At the CHGNet 0.3.0 (machine-learned potential) level, tetragonal Pt2Si (ε = +1.5% along [001], all other strain components zero) (remark: without LO-TO splitting) shows a highest-frequency Γ mode without LO–TO splitting of 208 1/cm.
At the PET-OMat-S (machine-learned potential) level, HfSnO4 (Cmmm) (at 7.5 GPa) shows an atomic volume of 12 A^3/atom.
According to r2SCAN, Ni1 Pd1 Si2 (P21/m) (biaxially strained by +2% in the (001) plane) has an average DOS within approximately ±0.2 eV of the Fermi level of 0.288 states/eV per atom.
According to PBEsol, Cd1 Pb3 Se1 Te3 (Pmmm) (ε = -3.6% along [010], all other strain components zero) has an axial stress under uniaxial loading (tensile positive) of -5.265 GPa.
At the PBE level, Al1 C1 Ni3 (Pm-3m) shows a lowest optical phonon frequency at Γ (imaginary shown as negative) of 103.8 1/cm.
According to PET-OMAD-S (machine-learned potential), C1 N1 Zr2 (P4/mmm) (remark: without LO-TO splitting) has a highest-frequency Γ mode without LO–TO splitting of 547 1/cm.
According to optB88-vdW, Re1 S2 Se2 W1 (P-6m2) has an atomic volume of 20 A^3/atom.
At the PBE level, BaAlSiH (P3m1) shows an a of 4.329 Å, a unit-cell parameter c of 5.213 Å, a calculated density of 3.797 g/cc, a mean nearest-neighbour distance of 2.152 Å, a shortest Si nearest-neighbour distance of 2.533 Å and a longest Si bond length in the first coordination shell of 2.533 Å. In experiments on it, a = 4.309 Å (powder).
According to PET-MAD-S 1.6+D3(BJ) (machine-learned potential), 1T-SnSSe (biaxially strained by +1.5% in the (0001) plane) has a lowest optical phonon frequency at Γ (imaginary shown as negative) of 140.6 1/cm.
According to PBE+U, Cu1 F6 Mn1 (P42nm) has an atomic volume of 12 A^3/atom.
According to Tersoff (force field), SiO2 (Ima2) (+1.5% uniaxial strain along [100]) has an atomic volume of 19 A^3/atom. When unstrained SiO2 (P3221) is measured, the volume is 12.55 Å³/atom (diffraction).
At the PBEsol level, C2 Hf1 N5 Ti6 (R3m) (biaxially strained by -3.6% in the (0001) plane) shows an atomic volume of 9 A^3/atom.
At the CHGNet 0.3.0 (machine-learned potential) level, Co3 Fe2 Ni3 (Pmmm) shows an atomic volume of 11 A^3/atom.
At the PBE level, L12 Fe3Pt shows a ΔHf of -0.1 eV per atom.
At the revPBE level, GeTiO3 (Pm-3m) shows an average electron effective mass of 0.29 m₀.
According to r2SCAN, ordered Hf0.25Zr0.25Ti0.5O2 (Amm2) (remark: doubtful: it includes the strain energy of another functional's geometry) has a ΔHf of -3.5 eV per atom.
According to HSE06, a sheet of CrCl3 (+2% biaxial strain in its plane) has a CBM depth below vacuum of 4.4 eV.
According to vdW-DF-cx, Cr2 O3 (R-3c) has a net magnetic moment μ of 0.0 μB/atom.
At the PBEsol level, TbTe2 (P4/nmm) (+2.25% biaxial strain in the (001) plane, other dimensions held) shows a calculated band gap Eg of 0.0 eV.
At the rev-vdW-DF2 level, ordered WSe0.5Te1.5 (C2/m) shows a calculated band gap Eg of 0.8 eV.
At the PET-OMat-S (machine-learned potential) level, Be3 Cd3 S5 Se1 (Cm) shows an arithmetic mean of the Voigt and Reuss shear moduli of 26.88 GPa and a Hill-averaged Young's modulus of 70.70 GPa.
At the PBE level, ordered PtGe0.125Si0.875 (Cm) shows a ΔHf of -0.6 eV per atom.
According to PBEsol, Fe1 O6 Sr2 Ti1 (Fm-3m) has an atomic volume of 11 A^3/atom.
At the PBE level, zinc blende InSb (F-43m) shows a theoretical Vickers hardness (Hv, empirical model) of 2.955 GPa, a longitudinal wave velocity of the polycrystalline aggregate of 3.420 km/s, a polycrystalline transverse sound velocity of 1.899 km/s and a Debye temperature from elastic constants of 190.4 K. Experimentally, InSb (F-43m) has a Knoop hardness of 223 kgf/mm² (zincblende, 300 K), a longitudinal speed of sound of 3.66 km/s (298 K), a transverse speed of sound of 1.91 km/s (293 K) and a Debye temperature of 200 K (zincblende, 0 K).